LDA gives a freestanding sheet of indium monotelluride in R3m (1-layer-thick film) (remark: doubtful) an electron effective mass of 0.14 m_0.
MACE-MPA-0 (machine-learned potential) gives HfCoNiSi2 in C2/m (remark: without LO-TO splitting) a top zone-centre optical mode of 480 cm^-1.
r²SCAN predicts that the neutral W_{Mo} defect in WMoGe2Si2 in Cm (36-site supercell) has a density of electronic states g(E) within roughly 0.4 eV on either side of the Fermi level of 0.154 states/eV per atom.
r2SCAN+D3(BJ) gives the neutral V_{Te} defect in Sn2S2SeTe in P3m1 (24-site supercell) a density of electronic states g(E) within roughly 0.4 eV on either side of the Fermi level of 0.239 states/eV per atom.
r²SCAN predicts that the (010) surface of TiAs2 in Pnnm (16.4 Å film) has a vacuum work function of 4.88 eV.
MACE-MPA-0 (machine-learned potential) predicts that a sheet of TiS2 in P-3m1 (1 layer) (remark: doubtful: it includes the strain energy of another functional's geometry) has a heat of formation of -1.28 eV per atom.
PBE predicts that GeF2 in P41212 has an average electronic part of the relative permittivity of 2.776, a n∞ (orientational average) of 1.666 and a Δn (ne − no) of 0.012.
HSE06 gives a (010) slab of baddeleyite (zirconia) (slab thickness = 10.4 Å) (remark: doubtful: the cell's symmetry or starting geometry may have kept it from a lower structure) a valence band maximum below the vacuum level of 4.51 eV.
PBEsol gives a (10-10) slab of hcp cobalt in P6_3/mmc (slab thickness = 12.8 Å) a vacuum work function of 4.87 eV. In the lab, Co (P63/mmc) shows a work function of 5 eV (UPS).
PBEsol predicts that FeCo3 in Pm-3m has a density of electronic states g(E) within roughly 0.2 eV on either side of the Fermi level of 1.112 states/eV per atom, a mean carrier speed at the Fermi energy of 2.917 10⁵ m/s, a spin polarization P close to the Fermi level of -54.14 % and a maximum local spin moment of 2.484 μ_B.
PBE+D3(BJ) gives antimony telluride in R-3m an atomic volume of 31.4 Å3/atom. Experimentally, it has a volume of 31.24 Å³/atom (diffraction).
revPBE gives Ag7Au5In2Sn2 in I-42m (remark: doubtful: it includes the strain energy of another functional's geometry) a heat of formation of -0.02 eV per atom.
r2SCAN+rVV10 gives boron nitride in P-6m2 a calculated bandgap energy of 4.86 eV. Measurements on BN (P-6m2) find an optical gap of 6.04 eV (deep-UV cryogenic micro-photoluminescence of the exciton).
rVV10 gives Sn2W2S4Te3Se in P3m1 (remark: doubtful: the cell and its end members may not have kept one structure) a mixing energy relative to SnWS2Se2 and SnWS2Te2 in the P3m1 structure of 28.84 meV per atom.
PBE gives MnP-type NiSi in Pnma a density of electronic states g(E) within roughly 0.4 eV on either side of the Fermi level of 0.286 states/eV per atom.
TPSS predicts that β-W-type Nb3In has a density of electronic states g(E) within roughly 0.4 eV on either side of the Fermi level of 1.323 states/eV per atom.
PBE gives the neutral V_{Ti} defect (site 3 of 3) in ordered Hf0.25Ti0.75O2 in P2 (24-site supercell) a calculated largest energy gap near the Fermi level of 3.111 eV and a calculated occupied-unoccupied gap of 0.000 eV.
SCAN predicts that the neutral H_{i} defect in TiNiGe in Pnma (24-atom host supercell, chemical potentials taken from the elemental phases) (remark: doubtful: it includes the strain energy of another functional's geometry) has a formation energy E_f of 0.23 eV.
PET-OMAD-S (machine-learned potential) predicts that a (100) slab of SnBi in I-4m2 (slab thickness = 15.5 Å) has a surface formation energy of 0.33 J/m^2.
PBEsol predicts that chalcopyrite silver aluminum sulfide has an a-axis length of 5.628 Å and a unit-cell edge length c of 10.44 Å. Experiment gives it a = 5.707, c = 10.28 Å (chalcopyrite, 298 K).
LDA gives ordered In0.5Ga0.5N in Pmn2_1 an atomic volume of 13.0 Å3/atom.
PBE gives a (100) slab of rutile-type iridium oxide (slab thickness = 11.3 Å) a mean nearest-neighbour (NN) spacing of 1.968 Å, a distance between the top and bottom atomic planes of the slab of 11.00 Å and a minimum interatomic distance of 1.954 Å.
PBEsol+D3(BJ)+SOC predicts that a (110) slab of cubic gallium arsenide (slab thickness = 4.1 Å) has an electron affinity χ of 3.79 eV. Experimentally, the (110) surface of GaAs (F-43m) has an electron affinity of 4.07 eV (single crystal, (110) face, photoelectric threshold minus gap).
r2SCAN+D3(BJ) predicts that wurtzite magnesium selenide in P6_3mc has a calculated bandgap energy of 3.44 eV. In experiments on MgSe (zincblende, F-43m), the band gap is 4.0 eV.